Computed values

Task: estimate the PBE result for Ag (Fm-3m).
Answer: density of states within about 0.2 eV of the Fermi level 0.275 states/eV per atom, mean Fermi velocity 13.94 10⁵ m/s, shear modulus (Hill average) 27.49 GPa, Young's modulus (Hill average) 74.89 GPa, elastic constant C11 110.4 GPa and elastic constant C12 80.74 GPa
In the lab, Ag (Fm-3m) shows a shear modulus of 30.3 GPa (fcc), a Young's modulus of 83 GPa (bulk reference value), a C11 of 124 GPa (single crystal, 300 K) and a C12 of 93.4 GPa (single crystal, 293 K).